Calculated properties

Task: estimate the DFT (PBEsol) result for Al2RuTi (space group F-43m).
Answer: calculated Eg (direct) 0.482 eV

Q: What does HISS give for GaInZnSe2STe (space group P1)?
A: The calculated Eg (direct) is 2.509 eV.

Task: estimate the RS-DDH result for rhombohedral bismuth telluride (-1.5% uniaxial strain along [11-20]).
Answer: calculated Eg (direct) 0.676 eV
When unstrained Bi2Te3 (R-3m) is measured, the smallest direct gap is 0.18 eV.

Q: What does r2SCAN+rVV10 give for Al4Ga3P3As4 (space group R3m) (on the lattice of In3Al4P3As4)?
A: The calculated Eg (direct) is 1.071 eV.

Task: estimate the hybrid DFT (HSE06) result for IrLaH6 (space group R-3m) (+2.4% biaxial strain in the (11-20) plane, other dimensions held).
Answer: calculated Eg (direct) 4.096 eV

Q: What does HSE06+D3(BJ) give for titanium disulfide (space group R-3m)?
A: The calculated Eg (direct) is 1.140 eV.

Task: estimate the DFT (LDA) result for CdMg3TeS3 (space group R3m) (-1% uniaxial strain along [11-20]).
Answer: calculated Eg (direct) 1.524 eV

Q: What does WC give for BiLaRb2Te4 (space group P2/m)?
A: The calculated Eg (direct) is 1.528 eV.

Task: estimate the hybrid DFT (HSE06) result for Hg4SSe2Te (space group P-4m2) (on the lattice of Cd4SSe2Te) (remark: doubtful: the k-mesh, or the interpolation on it, may be too coarse).
Answer: calculated Eg (direct) 0.157 eV

Q: What does mBEEF give for Cd2Pb2ZnSe5 (space group R3m)?
A: The calculated Eg (direct) is 1.238 eV.

Q: What does DFT (r2SCAN) give for TiCaN2 (space group Pmmn)?
A: The calculated Eg (direct) is 1.096 eV.

Q: What does DFT (LDA) give for Sr2SiGeO6 (space group P21)?
A: The calculated Eg (direct) is 4.055 eV.

Task: estimate the hybrid DFT (HSE06) result for NaAlPH (space group P63mc).
Answer: calculated Eg (direct) 3.852 eV

Q: What does SCAN give for TaScN2O (space group Fmm2)?
A: The calculated Eg (direct) is 2.012 eV.

Task: estimate the DD-RSH-CAM result for zinc germanium nitride (space group R-3m) (on the lattice of ZnSiN2).
Answer: calculated Eg (direct) 3.694 eV
In the lab, unstrained ZnGeN2 (Pna21) shows a band gap of 3.2 eV (powder, diffuse reflectance at room temperature).

Task: estimate the PBEsol+D3(BJ) result for Zn2HgMg2O5 (space group R3m) (at 12 GPa) (remark: doubtful: the gap is so narrow that the bands may be crossed or inverted).
Answer: calculated Eg (direct) 0.095 eV